Calculations on ScSeF (#194) with PET-MAD-S 1.6 (machine-learned potential) yield a second-order elastic constant C44 of 59.82 GPa, a ν (Hill average) of 0.289, a polycrystalline longitudinal sound velocity of 5.921 km s⁻¹, a polycrystalline transverse sound velocity of 3.225 km s⁻¹ and a Debye characteristic temperature from elastic data of 425.4 K. Calculations on MgLaPt2P2 (P-3m1) with GGA-PBEsol (remark: without LO-TO splitting) yield a highest phonon wavenumber at q = 0 (without LO–TO splitting) of 326 cm-1. Calculations on NaScSe2 (#166) with PET-OMAD-S (machine-learned potential) yield a V/N of 22 Å³ per atom. With mBEEF, we obtain for Rb4K2Au4BrCl (Imm2) a V/N of 35 Å³ per atom. Calculations on KAgZnSeS (#2) with WC yield a V/N of 25 Å³ per atom. Calculations on Ag2ZnSiSe2S2 (#5) with HSE06 yield a V/N of 23 Å³ per atom. With r²SCAN, we obtain for Be4Se3O (#215) (+2% uniaxial strain along [110], other dimensions held) a computed smallest valence-to-conduction band gap at the same k-point of 2.129 eV. Calculations on SrPbSn2O6 (Imm2) with MACE-MPA-0 (machine-learned potential) yield a bulk modulus B_0 of 132 GPa. Calculations on VS (Pnma) (+1% biaxial strain in the (001) plane, other dimensions held) with r²SCAN yield a DOS within ~0.2 eV of E_F of 0.903 states/eV per atom, an energy difference ΔE with respect to the unstrained lattice of 2.887 meV per atom and an average in-plane stress (tensile positive) of 2.926 GPa. Calculations on β-WB (#63) (+2.4% uniaxial strain along [010], other dimensions held) with HSE06 (remark: without LO-TO splitting) yield a highest phonon wavenumber at q = 0 (without LO–TO splitting) of 663 cm-1. Calculations on BaLi4As2 (#166) with PET-OMat-S (machine-learned potential) yield a bulk modulus B_0 of 34 GPa. With PET-OMAD-S (machine-learned potential), we obtain for Ba4CuAu3 (#187) a V/N of 38 Å³ per atom. With SG4, we obtain for Sc2CuGa (P4/mmm) (remark: without LO-TO splitting) a highest phonon wavenumber at q = 0 (without LO–TO splitting) of 271 cm-1. With GGA-PBEsol, we obtain for Mg6IrAg2 (P-3m1) (on the lattice of Mg6IrRh2) an intrinsic resistivity at 300 K of 7 μΩ·cm. With HSE06, we obtain for Sr2AgO4 (#139) a computed E_gap of 0.0 eV. Calculations on La3Zn2Ga (#123) (-0.75% biaxial strain in the (100) plane) with HSE06 yield a min. optical phonon freq. at Γ (imag. as negative) of 53.40 cm-1. With MACE-MPA-0 (machine-learned potential), we obtain for SnHgS2 (#166) a G_VRH of 9.86 GPa, a VRH Young's modulus of 25.15 GPa, a second-order elastic constant C11 of 71.91 GPa, a second-order elastic constant C12 of 23.92 GPa, a second-order elastic constant C13 of 4.63 GPa and a second-order elastic constant C33 of 14.00 GPa. With N12, we obtain for Cu2HgSiS4 (#7) a formation energy per atom of -0.4 eV per atom. Calculations on Cu2SnTe3 (#44) with optPBE-vdW yield a V/N of 30 Å³ per atom. With LDA, we obtain for ZrRuCoGa (#216) a V/N of 14 Å³ per atom. With RS-DDH, we obtain for MoTe2 (#187) (+3% biaxial strain in the (0001) plane) a computed E_gap of 1.0 eV. Experimentally, unstrained MoTe2 (2H hexagonal, P63/mmc) has a band gap of 0.83 eV. With HSE06, we obtain for Li3AsSe4 (#215) a computed E_gap of 1.1 eV. Calculations on Fe2BiSbO8 (#71) (+0.8% uniaxial strain along [100]) with HSE06 yield a lattice parameter a of 6.345 Å, a unit-cell edge length b of 6.489 Å, a c of 6.699 Å, a ρ of 6.868 g/cc, a mean NN distance of 2.000 Å and a d_max from Fe to its first coordination shell of 2.039 Å. With r2SCANh, we obtain for Ga3Al2N5 (#119) (at 2 GPa) a computed smallest valence-to-conduction band gap at the same k-point of 3.752 eV. As measured, Al0.4Ga0.6N (alloy, wurtzite, P63mc) has a band gap of 4.22 eV (film, 295 K, optical transmission).